Computed values

- ZnMg2 (C2/m), (001)-oriented surface, 7.1 Å film: DFT (LDA) WF 3.27 eV
- Al2Ru4TaTi (R-3m), (11-20)-oriented surface, 4.3 Å film: DFT (r2SCAN) WF 4.65 eV
- Sb4As3Br3 (C2/m), ultrathin sheet, 2 layers: optB86b-vdW WF 5.03 eV
- CoNiGeSi (Pmc21), (010) surface, 17.5 Å film: DFT (PBEsol) WF 4.40 eV
- Si2CGe (P-4m2), (100)-oriented surface, 12.2 Å film: DFT (PBE) WF 4.30 eV
- WTi (Cmmm), (010)-oriented surface, 6.8 Å film: r2SCAN+rVV10 WF 4.90 eV
- PtSrAs (P63/mmc), (11-20)-oriented surface, 4.3 Å film: revPBE WF 3.20 eV
- O3-type sodium chromium disulfide, (11-20)-oriented surface, 3.5 Å film: r2SCAN+rVV10 (remark: doubtful) WF 4.07 eV
- platinum digermanide (PtGe2) (Pnnm), (001)-oriented surface, 7.3 Å film: rev-vdW-DF2 WF 4.80 eV
- α-titanium (P63/mmc), (11-20)-oriented surface, 4.4 Å film: DFT (PBE) WF 3.36 eV; vs experimental value: Ti (hcp, P63/mmc): work function 4.33 eV
- MnNbC2 (P63/mmc), (10-10) surface, 7.3 Å film: DFT (r2SCAN) (remark: doubtful) WF 4.52 eV
- NiRuSi4, thin (101)-oriented layer, about 13 Å thick ({111} on the underlying cubic axes), with Ge for the outermost Si: DFT (LDA) WF 4.62 eV
- FeNi, thin (110)-oriented layer, about 10 Å thick, with Al for the outermost Fe: WC WF 4.47 eV
- cementite-type Pd3P, (010)-oriented surface, 3.7 Å film: DFT (PBE) WF 4.43 eV
- SrCu2Sb2 (P4/nmm), (110) surface, 6.8 Å film: DFT (r2SCAN) WF 4.14 eV
- Zn2CuNi (Pmmm), (110)-oriented surface, 4.2 Å film: DFT (r2SCAN) WF 4.64 eV
- Al2TeSe, Cl incorporated on the Se sublattice in a sheet, 1 in 9: DFT (PBEsol) (remark: doubtful) WF 3.86 eV
- TiPtSi2 (Pmn21), (100) surface, 6.1 Å film: DFT (LDA) WF 4.83 eV
- delafossite PdCoO2 (R-3m), (11-20) surface, 8.4 Å film: DFT (PBE) WF 4.48 eV; vs experimental value: PdCoO2 (R-3m): work function 7.8 eV (single crystal, (0001) face, scanning tunnelling microscopy)
- Ti3CN2 (Immm), (001)-oriented surface, 9.0 Å film: WC WF 2.74 eV
- B2 CuSc, (110)-oriented surface, 4.6 Å film: optB86b-vdW WF 3.66 eV
- NiCu5 (C2/m), (010) surface, 7.2 Å film: DFT (PBE) WF 4.61 eV
- Zn3SiSe (P3m1), ultrathin sheet, 3 layers: r2SCAN+rVV10 (remark: doubtful) WF 4.76 eV
- CuNi2Co (P4mm), (110)-oriented surface, 3.5 Å film: DFT (PBE) WF 4.80 eV